First-principles data

crystal, space group, case, theory, calculated energy band gap [eV], observed
NaNbO₃, "Amm2, orthorhombic", -, PW91, 2.10, NaNbO3 (Pbcm): band gap 3.4 eV (approximate typical value)
ordered Sn₀.₅Si₀.₅O₂, "P2₁, monoclinic", -, HSE06, 4.96, -
Pb₂Mg₂S₃Se, "P3m1, trigonal", -, rev-vdW-DF2, 1.52, -
WS₂, "P6₃/mmc, hexagonal", "+2.4% (0001) biaxial strain, out-of-plane dimension fixed", PBE0@PBE, 1.96, "WS2 (P63/mmc): band gap 1.3 eV (single crystal, p-type)"
ZrO₂, "C2/m, monoclinic", -, PBE, 4.35, ZrO2 (phase not stated): band gap 5.8 eV (gate oxide)
Ge3Si, P-6m2, +2% uniaxial strain along [0001], LDA, 0.00, -
MgCdGe2O4, Pm, -, PBEsol, 1.90, -
M'-YTaO₄, "P2/c, monoclinic", -, PBE0, 6.44, "optical gap 5.1 eV (at an unstated temperature, from absorption and luminescence, on a powder)"
Zn₂Ga₃AlO₈, "R3̄m, rhombohedral", (0001)-plane biaxial strain: -0.75%, PBE, 2.90, -
Mg₄PbP₂Sb₂, "P4/mmm, tetragonal", -, PBEsol, 0.00, -
InBr, "Cmcm, orthorhombic", -, HSE06@PBE, 1.52, "band gap 2.13 eV (an indirect exciton gap, at 2 K, by wavelength-modulated absorption, on a single crystal)"
SrBi2TiO6, R32, -, PBEsol, 0.71, -
YSc₂InN₄, "I4/mmm, tetragonal", keeping the YSc₂GaN₄ lattice, r²SCAN, 0.75, -
SnSSe, P63mc, -0.8% biaxial strain in the (0001) plane, B3PW91, 1.64, "SnSSe (alloy, P-3m1): band gap 1.59 eV (nanostructure, diffuse reflectance)"
La3NbO7, Cmcm, -4.5% uniaxial strain along [100], PBE0@PBE, 5.50, unstrained La3NbO7 (phase not stated): band gap 3.9 eV (powder)
BaSrZr₂O₆, "Pmm2, orthorhombic", -, HSE06@PBE, 5.16, -
ordered WS₁.₇₅Se₀.₂₅, "Pm, monoclinic", -, rVV10, 0.80, -
MnBr2, -, "sheet, on the lattice of MnCl2", HSE06, 3.79, -
wurtzite InN, "P6₃mc, hexagonal", -, LAK, 0.25, band gap 0.7 eV (approximate)
Ni₃Au₂CuSn₆, "P3̄m1, trigonal", -, revPBE, 0.00, -
WV3Se6Te2, P3m1, on the lattice of WMo3Se6Te2, PBEsol, 0.00, -
PdNi, "C2/m, monoclinic", -, PBEsol, 0.00, -
ordered Ga₀.₅Al₀.₅As, "P3m1, trigonal", (0001)-plane biaxial strain: +4.5%, HSE06@PBE, 0.66, -
KLaHf₂O₆, "Fm3̄m, cubic", -, r²SCAN, 3.18, -
cubic CaTiO3, Pm-3m, -, GW (G₀W₀@PBE), 3.30, "CaTiO3 (orthorhombic perovskite, Pnma): band gap 3.5 eV"
HfZrGe₂O₈, "I4̄, tetragonal", -, PBEsol, 3.81, -
NaLiBi2O6, R3, on the lattice of NaLiNb2O6, WC, 1.22, -
ordered AlAs₀.₅Sb₀.₅, "R3m, rhombohedral", -, WC, 0.50, -
ordered Sn₀.₅Si₀.₅C, "P6₃mc, hexagonal", -0.5% [0001] uniaxial strain, GW (G₀W₀@PBE), 1.74, -
ordered CdTe₀.₇₅Se₀.₂₅, "P4̄3m, cubic", (111)-plane biaxial strain: -0.5%, PBE, 0.48, -
cubic SrTiO3, Pm-3m, -, rSCAN, 2.15, band gap 3.2 eV (298 K)
AlN, "P6₃/mmc, hexagonal", -, optB88-vdW, 1.83, "AlN (hexagonal): band gap 6.2 eV (300 K, direct)"